{"formula": "Be2SiON2", "sg": "I-4m2, no. 119", "xc": "DFT-r2SCAN", "density ρ [g cm⁻³]": 3.18, "energy relative to competing phases [meV atom⁻¹]": 31, "cohesive energy per atom [eV/atom]": 6.01}
{"formula": "yttrium tantalum rhenium nitride Y2TaReN6", "sg": "Pmn2_1, no. 31", "xc": "DFT-r2SCAN", "density ρ [g cm⁻³]": 6.95, "cohesive energy per atom [eV/atom]": 6.38}
{"formula": "cesium rubidium yttrium fluoride Cs2RbYF6", "sg": "P2_1/c, no. 14", "xc": "DFT-r2SCAN", "density ρ [g cm⁻³]": 4.12, "cohesive energy per atom [eV/atom]": 4.73}
{"formula": "intermetallic CaNiGa2", "sg": "Cmcm, no. 63", "xc": "DFT-PBE", "net magnetization [μB per atom]": 0.00}
{"formula": "Hf7Ge3O20", "sg": "P1, no. 1", "xc": "DFT-r2SCAN", "density ρ [g cm⁻³]": 8.89, "cohesive energy per atom [eV/atom]": 6.90}
{"formula": "lithium manganese vanadium oxide Li2MnVO4", "sg": "Pc, no. 7", "xc": "r2SCAN+U", "formation energy per atom [eV/atom]": -2.29}
{"formula": "sodium beryllium phosphate", "sg": "I-4, no. 82", "xc": "DD-r2SCANH", "calculated energy band gap [eV]": 10.53}
{"formula": "potassium barium tantalum oxide K2BaTa2O7", "sg": "I4/mmm, no. 139", "xc": "DFT-r2SCAN", "net magnetization [μB per atom]": 0.00}
{"formula": "Mn2RuO6", "sg": "P42/mnm", "xc": "r2SCAN+U", "V/N [Å^3/atom]": 9.8}
{"formula": "defect chalcopyrite cadmium thioaluminate", "xc": "DFT-HSE06", "calculated energy band gap [eV]": 3.88, "experiment": "band gap 4.2 eV (tetragonal, approximate)"}
{"formula": "ThSbSe2", "sg": "P-3m1, no. 164", "xc": "DFT-HSE06", "calculated minimum direct band gap [eV]": 1.48}
{"formula": "gold chromium selenide AuCrSe2", "sg": "P6_3/mmc, no. 194", "xc": "DFT-r2SCAN", "density ρ [g cm⁻³]": 7.51, "energy relative to competing phases [meV atom⁻¹]": -7, "cohesive energy per atom [eV/atom]": 3.55}
{"formula": "PdGeTeO6", "sg": "P-31c", "xc": "DFT-HSE06", "calculated energy band gap [eV]": 3.38}
{"formula": "CuSeO4·H2O", "sg": "P-1", "xc": "DFT-r2SCAN", "spin polarisation of the current along its most favourable direction [%]": 0.0, "max. AM spin splitting [eV]": 0.00, "mean altermagnetic spin-splitting energy ⟨ΔE⟩ [eV]": 0.000}
{"formula": "MgPbB2O5", "sg": "P-1, no. 2", "xc": "DFT-r2SCAN", "density ρ [g cm⁻³]": 5.32, "energy relative to competing phases [meV atom⁻¹]": 58, "cohesive energy per atom [eV/atom]": 5.86}
{"formula": "samarium manganese molybdenum oxide Sm2MnMoO6", "sg": "P2_1/c, no. 14", "xc": "r2SCAN+U", "formation energy per atom [eV/atom]": -2.96}
{"formula": "Rb4PdSn4", "sg": "C2/c", "xc": "DFT-PBE", "calculated minimum direct band gap [eV]": 0.58}
{"formula": "manganese cobalt silicide Mn3Co11Si2", "sg": "Pm-3m, no. 221", "xc": "DFT-r2SCAN", "V/N [Å^3/atom]": 11.3}
{"formula": "La3BN4", "sg": "Pnma, no. 62", "xc": "DFT-r2SCAN", "V/N [Å^3/atom]": 15.7}
{"formula": "cesium nickel fluoride CsNiF4", "sg": "P4/mbm, no. 127", "xc": "r2SCAN+U", "V/N [Å^3/atom]": 15.8}
{"formula": "NaBF4", "sg": "F-43m", "xc": "DFT-PBE", "V/N [Å^3/atom]": 16.3, "experiment": "NaBF4 (Cmcm): volume 12.11 Å³/atom (diffraction)"}
{"formula": "ZrTi3Ni12", "sg": "Pnnm", "xc": "DFT-r2SCAN", "V/N [Å^3/atom]": 11.8}
{"formula": "cesium iron oxide CsFeO2", "sg": "I-42d, no. 122", "case": "bands: r2scan", "xc": "DFT-r2SCAN", "W (frontier d-orbital bandwidth) [eV]": 3.54, "largest transfer integral within the frontier d-band manifold [eV]": 0.576, "spread of the on-site energies of the frontier d orbitals [eV]": 1.23}
{"formula": "lithium magnesium aluminum fluoride LiMgAlF6", "sg": "P312, no. 149", "xc": "r2SCANh", "net magnetization [μB per atom]": 0.00}
{"formula": "brezinaite (Cr3S4)", "sg": "C2/m", "xc": "r2SCAN+rVV10", "density ρ [g cm⁻³]": 4.07, "energy relative to competing phases [meV atom⁻¹]": -5, "cohesive energy per atom [eV/atom]": 4.39, "DOS(E_F) [per eV per atom]": 0.19, "experiment": "density 4.11 g/cm³ (brezinaite)"}
{"formula": "Ag2BaSiSe4", "sg": "I222, no. 23", "xc": "r2SCAN+rVV10", "formation energy per atom [eV/atom]": -0.92}
{"formula": "zirconium molybdenum phosphide ZrMoP4", "sg": "Cm, no. 8", "xc": "DFT-r2SCAN", "formation energy per atom [eV/atom]": -0.70}
{"formula": "chromium(II) chloride", "sg": "P2_1/m, no. 11", "xc": "r2SCAN+U+rVV10", "maximum local magnetic moment [μB]": 3.38, "spontaneous magnetization [T]": 0.00, "lowest energy among non-FM spin configurations, referenced to FM [meV per magnetic atom]": -49, "experiment": "CrCl2 (Pnnm): ordered moment 3.68 μB (for Cr, 4.2 K)"}
{"formula": "lithium gallium phosphide Li3GaP2", "sg": "I-42d, no. 122", "case": "non-spin-polarized", "xc": "DFT-PBE", "density ρ [g cm⁻³]": 2.57, "cohesive energy per atom [eV/atom]": 3.06, "experiment": "Li3GaP2 (fluorite type): density 2.48 g/cm³"}
{"formula": "Ba3NiCmO6", "sg": "R-3c", "xc": "DFT-r2SCAN", "formation energy per atom [eV/atom]": -2.62}
{"formula": "uranium nickel phosphide U2Ni12P7", "sg": "P-6, no. 174", "xc": "DFT-r2SCAN", "V/N [Å^3/atom]": 12.3}
{"formula": "Sr2CuWO6", "sg": "I4/m", "xc": "r2SCAN+rVV10", "maximum local magnetic moment [μB]": 0.68, "spontaneous magnetization [T]": 0.00, "lowest energy among non-FM spin configurations, referenced to FM [meV per magnetic atom]": -27, "experiment": "ordered moment 0.57 μB (for Cu, at 3 K, by neutron diffraction, on a powder)"}